DFT results

- Bi3InTe6 (bismuth indium telluride) (No. 36), (010) face, 7.6 Å thick layer: PBEsol+D3(BJ) calculated E_g 0.63 eV
- cubic Laves phase Cr2Nb, vanadium substituting for Nb, substitution level 1/8: MS2 DOS near E_F (about ±0.4 eV) 1.045 states/eV per atom
- AuInBi intermetallic (No. 186), (11-20) face, 9.0 Å thick layer: PBEsol avg. NN distance r_NN 2.800 Å, separation of the film's two opposite outermost atomic planes 6.077 Å, shortest interatomic distance d_min 2.771 Å
- Sc2Mg3SiO8 (No. 8), neutral Mg_{Sc} center (site 1 of 2), relative to the pure elements, supercell of 28 atoms: MACE-MPA-0 (machine-learned potential) E_form 3.17 eV
- Rh3CoNi12 intermetallic (No. 123), Pt_{Ni} center (site 2 of 5), doped with 4.17% platinum: r²SCAN a-axis length 3.614 Å, cell parameter along the c axis 14.09 Å, doped-site bond distance d_avg, averaged over the 12 nearest neighbours 2.580 Å, change in average atomic volume 1.619 %
- AgMgSe2O6 (No. 12), I_{Se} center, substitution level 1/6: AM05 (remark: doubtful: it includes the strain energy of another functional's geometry) substitutional energy 1.58 eV
- ScHfIrCu intermetallic (No. 216), Ti_{Hf} center, substitution level 1/8: PBEsol DOS near E_F (about ±0.4 eV) 0.672 states/eV per atom
- C (No. 166), Si_{C} center (site 1 of 2), substitution level 1/64: rVV10 (remark: doubtful) calculated electronic gap between occupied and empty levels 0.000 eV
- Ca5MgGa2 intermetallic (No. 69), Sr_{Ca} center (14-fold site), substitution level 1/20: PET-OMat-S (machine-learned potential) substitutional energy 0.22 eV
- Hf6CN (No. 149): HSE06 DOS near E_F (about ±0.4 eV) 0.421 states/eV per atom
- Lu2SiO5 (No. 14), Ni_{Si} center, substitution level 1/4: HSE06 calculated widest DOS gap near the Fermi level E_F 2.718 eV, calculated electronic gap between occupied and empty levels 1.829 eV, total magnetization of the cell 2 μB, max. atomic spin moment m_s 1.321 μB [lab value: undoped Lu2SiO5 (C2/c): optical gap 6.6 eV (8 K)]
- TlNaSbCl6 (No. 149), neutral O_{i} center, 27-atom supercell: LDA DOS near E_F (about ±0.4 eV) 0.154 states/eV per atom
- SrGeF6(110) surface (No. 225), 8.9 Å thick layer: WC calculated E_g 4.35 eV
- LaYZn2In2 (P-3m1), (11-20) surface, 9.3 Å film: HSE06 DOS near E_F (about ±0.2 eV) 0.538 states/eV per atom
- Ca2Al2O5 (Ima2), Sb substituting for Ca, 1 in 8: mTASK total magnetization of the cell 1 μB, max. atomic spin moment m_s 0.326 μB
- Rb2CdF2Cl2, (100) film, about 9 Å thick (on the ordered crystal's own axes), with Cu for the outermost Cd: PBEsol electron affinity χ 5.23 eV
- WRu3Ge4 (tungsten ruthenium germanide) (No. 146), neutral V_{W} center, relative to the pure elements, supercell of 32 atoms: optB88-vdW (remark: doubtful: it includes the strain energy of another functional's geometry) E_form -1.21 eV
- Na3NbSe4 (sodium niobium selenide) (No. 217), neutral V_{Se} center, relative to the pure elements, supercell of 32 atoms: r²SCAN (remark: doubtful: the run may have ended in a false, metastable or unconverged electronic or spin state) E_form 3.65 eV
- UNi4Zn (F-43m), Cu substituting for Ni, 1 in 16: LDA substitutional energy 0.59 eV
- Ta2NbMoB4 (tantalum niobium molybdenum boride) (No. 38), neutral H_{i} center, relative to the pure elements, supercell of 24 atoms: PBEsol E_form 0.69 eV
- thortveitite-type Sc2Ge2O7, Ga_{Ge} center, substitution level 1/6: PET-OMat-S (machine-learned potential) substitutional energy 1.37 eV
- V3CrPt12 intermetallic (No. 229): PBEsol alloy formation enthalpy from the Pm-3m parent compounds VPt3 and CrPt3 -15.35 meV atom⁻¹, VRH shear modulus G 125.6 GPa, VRH Young's modulus 326.6 GPa, highest phonon frequency at q = 0 for the cell used in the calculation 220.1 cm-1, VRH Poisson's ratio 0.300, polycrystalline longitudinal sound velocity 4.907 km/s
- Hf6Zr2Mn intermetallic (No. 189), Y_{Zr} center, substitution level 1/6: r²SCAN a-axis length 8.289 Å, cell parameter along the c axis 3.252 Å, doped-site bond distance d_avg, averaged over the 11 nearest neighbours 3.184 Å, change in average atomic volume 1.082 %
- Ru2Rh2NiAl5 intermetallic, thin film exposing the (110) face, ~8 Å thick, outermost Ru replaced by Pt: r²SCAN (remark: doubtful) DOS near E_F (about ±0.2 eV) 0.349 states/eV per atom